Computed values

ordered InP$_{0.4}$As$_{0.6}$ (Cm), As$_\text{P}$ (q = 0) center (site 1 of 2), simulation box of 30 atoms; HSE03; computed widest gap near the Fermi level: 0.320 eV; computed gap between filled and empty levels: 0.320 eV; vs lab value: InP0.4As0.6 (alloy, F-43m): band gap 0.79 eV (film, 77 K, photoluminescence)
Sb2 Se2 Te1 (R3m), Sb$_\text{Te}$ (q = 0) center, +2% biaxial strain in the (0001) plane, 35-atom supercell; PBE+D3(BJ); computed gap between filled and empty levels: 0.000 eV
titanium hydride (TiH$_2$), film with its surfaces parallel to the (111) planes, roughly 8 Å in thickness, outermost H sites occupied by I; DFT-PBE; density of states within about 0.2 eV of the Fermi level: 0.471 states/eV per atom
ordered Mg$_{0.2}$Zn$_{0.8}$S$_{0.2}$Se$_{0.8}$ (R3m), v$_\text{Se}$ (q = 0) center (site 3 of 4), 30-atom supercell, elemental reference states; DFT (r2SCAN); formation energy: 3.96 eV
yttrium scandium indium nitride (YScInN$_3$) (I4mm), (110) surface, 9.5-Å-thick slab; DFT-PBE; ionization energy: 3.71 eV
Al1 B1 N2 (Pmn2$_1$), (010) surface, 20.2-Å-thick slab; RPBE (remark: doubtful: it includes the strain energy of another functional's geometry); surface energy: 5.06 J/m²
SiO2 (I41/amd), (100) surface, 3.5 Å film; DFT-PBEsol; surface energy: 0.97 J/m²; vs lab value: SiO2 (amorphous): mean surface energy 0.259 J/m² (296 K, heat of solution)
ordered W$_{0.5}$Mo$_{0.5}$S$_2$ (Pmmn), 2D slab, 1-layer; DFT-PBE (remark: doubtful: it includes the strain energy of another functional's geometry); formation energy: -0.85 eV per atom
ordered Ge$_{0.5}$Si$_{0.5}$O$_2$ (Cmmm), (100) surface, 6.1-Å-thick slab; DFT (LDA); ionization energy: 8.47 eV
C1 N2 Nb2 W1 (P3m1); DFT-PBE; density of states within about 0.4 eV of the Fermi level: 0.175 states/eV per atom
C6 Si5 Sn1 (P3m1); DFT (r2SCAN); formation energy: -0.07 eV per atom
MoSTe (R3m), sheet, 1 layer; PBE+D3(BJ); cleavage energy: 0.67 J/m²
Sc4AlGa3O12 (R3); rSCAN (remark: doubtful: it includes the strain energy of another functional's geometry); formation energy: -3.10 eV per atom
MoGeSi (I4mm), (110) surface, 4.6 Å film; DFT (LDA); work function: 4.66 eV
W-Mo compound W$_4$Mo$_3$ (I4/mmm), v$_\text{W}$ (q = 0) center (next to 8 Mo), W-rich case, periodic cell with 35 atoms; DFT (r2SCAN) (remark: doubtful); formation energy: 3.29 eV
cubic SnTe, (001) surface, 6.3-Å-thick slab; DFT (r2SCAN); electron affinity: 3.24 eV; vs lab value: SnTe (cubic, Fm-3m): electron affinity 4.5 eV (298 K)
C1 N2 Ta6 (P$\bar{3}$1m); DFT-PBE; lattice constant a: 5.343 Å; lattice constant c: 4.952 Å
B1 PbTe, (110) surface, 4.6-Å-thick slab; hybrid DFT (HSE06); computed band gap: 1.60 eV; vs lab value: bulk PbTe (rock salt, Fm-3m): band gap 0.32 eV (300 K)
CaMgC2N4 (C2/m), Sr substituting for Ca, 1 in 4; DFT-PBEsol; computed widest gap near the Fermi level: 3.407 eV; computed gap between filled and empty levels: 3.407 eV
geikielite (MgTiO3) (R-3), (0001) surface, 18.5 Å film; HSEsol; electron affinity: 1.56 eV
Cd1 Mg1 O6 Sn1 Ti1 (R3); MACE-MPA-0+D3(BJ) (machine-learned potential); bulk modulus: 159 GPa
AgCu2 (P-3m1); EAM (force field); volume: 14.1 Å³ per atom
TiGeSi (Fdd2), (110) surface, 10.6 Å film; optB86b-vdW; work function: 4.42 eV
yttrium ruthenium boride (YRu$_3$B$_2$) (P6/mmm), v$_\text{B}$ (q = 0) center, 36-atom supercell, elemental reference states; PET-MAD-S 1.6 (machine-learned potential); formation energy: 2.23 eV
rock-salt TaC; r2SCAN+D3(BJ); density of states within about 0.2 eV of the Fermi level: 0.296 states/eV per atom; mean Fermi velocity: 10.06 10⁵ m/s
Sr-Pd-Pt compound Sr$_2$Pd$_3$Pt (R$\bar{3}$m); AM05 (remark: doubtful: it includes the strain energy of another functional's geometry); formation energy: -0.63 eV per atom
ordered Cd$_{0.5}$Hg$_{0.5}$Se (P3m1), (11$\bar{2}$0) surface, 4.4-Å-thick slab; hybrid DFT (HSE06); electron affinity: 3.74 eV
manganese iron germanide (MnFeGe$_4$), film with its surfaces parallel to the (100) planes, roughly 9 Å in thickness, outermost Ge sites occupied by Pb; DFT-PBE; mean distance to the nearest neighbour: 2.527 Å; height between the outermost atoms: 9.040 Å; distance from a replaced site to the nearest atom of the rest of the film: 2.783 Å
elpasolite (K$_2$NaAlF$_6$), Zn$_\text{Na}$ center, site fraction 1/4; PET-OMat-S (machine-learned potential); substitution energy: 4.02 eV
chlorargyrite (AgCl), (001) surface, 16.8-Å-thick slab; DFT-PBE; ionization energy: 5.55 eV; vs lab value: AgCl (Fm-3m): ionisation energy 7.55 eV (UPS)
MnCoTe (F-43m), Zn substituting for Co, 1 in 8; DFT-PBEsol (remark: doubtful); substitution energy: 1.85 eV
ordered Zr$_{0.5}$Ti$_{0.5}$Si (Pmn2$_1$), (100) surface, 3.7-Å-thick slab; DFT-PBE; mean distance to the nearest neighbour: 2.525 Å; distance between the film's outermost nuclei: 2.114 Å; shortest distance between two atoms: 2.413 Å